Computed values

Ba₂B₆O₁₃H₄ in P2₁, no. 4, based on the r2SCAN crystal structure by QSGW -> calculated least direct gap 10.28 eV
trigonal ZrLi₂F₆ by B3LYP -> lattice constant a 5.011 Å, lattice constant c 4.683 Å; vs measured: a = 4.98, c = 4.66 Å (diffraction)
L12 Au₃Pd by rev-vdW-DF2 -> volume 16.9 Å³/atom
NaYbP2S6 in P-1 by MS2 -> volume 22.5 Å³/atom
beta-Ag₂Te in P2₁/c, no. 14 by r2SCANh -> calculated band gap 0.17 eV; vs measured: band gap = 0.06 eV (bulk)
Ce6Si4S17 in P-1 by r2SCAN+D3 -> volume 23.3 Å³/atom; vs measured: volume = 23.41 Å³/atom (diffraction)
double perovskite TiMgLa₂O₆ by r2SCAN+D4 -> static dielectric constant 31.3; vs measured: static permittivity = 27 (ceramic, microwave frequency, sol-gel)
Al₂MnO₄ spinel by r2SCAN+rVV10 -> lattice constant a 8.179 Å; vs measured: a = 8.258 Å (galaxite, spinel, 298 K, X-ray diffraction)
Ruddlesden-Popper Sr2TiO4 in I4/mmm by DFT-PBE -> volume 13.9 Å³/atom; vs measured: volume = 13.58 Å³/atom (diffraction)
TiOCl in Pmmn, no. 59 by vdW-DF-cx -> calculated band gap 0.00 eV; vs measured: band gap = 1.8 eV (bulk)
rhombohedral FeBiO₃ by r2SCAN+D4 -> volume 12.3 Å³/atom; vs measured: volume = 12.36 Å³/atom (296 K, diffraction)
defect stannite In₂HgTe₄ by PBE0 -> volume 35.8 Å³/atom; vs measured: In2HgTe4 (I-4): volume = 33.81 Å³/atom (diffraction)
CsCl-type AlSc by SCAN -> formation energy -0.46 eV/atom
Th3P4-type La₃Se₄ by PBE0 -> volume 26.6 Å³/atom; vs measured: volume = 26.56 Å³/atom (diffraction)
zincblende GaSb in F4̄3m, no. 216 by r2SCANh -> TO phonon at Γ 227 cm⁻¹; vs measured: zone-centre TO phonon = 224 cm⁻¹ (Raman)
wurtzite CdSe in P6₃mc, no. 186 by rev-vdW-DF2 -> lattice constant a 4.344 Å, lattice constant c 7.103 Å; vs measured: a = 6.05 Å
Li₂SiO₃ in Cmc2₁, no. 36, based on the r2SCAN crystal structure by evGW0 -> calculated least direct gap 9.74 eV
LaSbS₂Br₂ in P2₁/c, no. 14 by rev-vdW-DF2 -> formation energy -1.38 eV/atom
rhombohedral Bi in R3̄m, no. 166 by DFT (LDA) -> elastic constant C33 49.8 GPa, elastic constant C44 18.4 GPa, elastic constant C66 30.4 GPa; vs measured: C33 = 38.11 GPa (single crystal, ultrasonic pulse echo), C44 = 11.23 GPa (single crystal, 295 K), C66 = 19.4 GPa (single crystal, 301 K)
Nb3Au in Pm-3n by HSEsol -> Debye temperature 335 K; vs measured: Debye temperature = 280 K (A15, calorimetric)
beta-Mo₂Bi₂O₉ by BLYP -> highest phonon at Γ with LO-TO splitting 891 cm⁻¹
B11 AgZr by rev-vdW-DF2 -> lattice constant a 3.473 Å, lattice constant c 6.574 Å; vs measured: a = 3.468, c = 6.603 Å (diffraction)
geikielite (MgTiO3) in R-3 by SCAN -> volume 10.1 Å³/atom; vs measured: volume = 10.26 Å³/atom (diffraction)
elpasolite BiNaCs₂Cl₆, r2SCAN+rVV10 optimized structure by G₀W₀@r2SCAN -> calculated least direct gap 6.37 eV